At the HSE06+D3 level, monoclinic YOAt (space group No. 12) shows a volume of 25.6 Å³/atom.
At the r²SCAN+U level, AgCdCr2O8 (space group C2/m) shows a volume of 14.2 Å³/atom.
According to DFT-r2SCAN, rhombohedral Ba₂Sc₂Cu₁₃ (space group No. 160) has a volume of 19.9 Å³/atom.
According to r²SCAN+rVV10, trigonal lithium hexafluoroplumbate(IV) (space group No. 162) has a volume of 11.1 Å³/atom.
At the DFT-r2SCAN level, monoclinic SbB₃O₆ (space group No. 5) shows a volume of 11.1 Å³/atom.
According to DFT-r2SCAN, hexagonal copper(II) sulphide (space group No. 186) has a volume of 17.2 Å³/atom. As measured, CuS (P63/mmc) has a volume of 16.96 Å³/atom (295 K, diffraction).
According to r²SCAN+rVV10, monoclinic mercury(II) metavanadate (space group No. 12) has a volume of 12.0 Å³/atom. In the lab, HgV2O6 (Pbca) shows a volume of 11.69 Å³/atom (293 K, diffraction).
At the DFT-r2SCAN level, cubic Ca₄Mg₄Fe₃H₂₂ (space group No. 215) shows a volume of 8.8 Å³/atom.
At the DFT-r2SCAN level, orthorhombic LiZr₂Os₃Si₃ (space group No. 38) shows a volume of 15.1 Å³/atom.
At the DFT-r2SCAN level, tetragonal GdPt₇Pb₂ (space group No. 139) shows a volume of 18.6 Å³/atom.
According to r²SCAN+rVV10, monoclinic lanthanum diphosphide (space group No. 14) has a volume of 22.7 Å³/atom. In experiments on LaP2 (Cc), the volume is 22.77 Å³/atom (diffraction).
At the DFT-r2SCAN level, orthorhombic LiDyO₂ (space group No. 62) shows a volume of 12.4 Å³/atom. In the lab, LiDyO2 (P21/c) shows a volume of 13.18 Å³/atom (diffraction).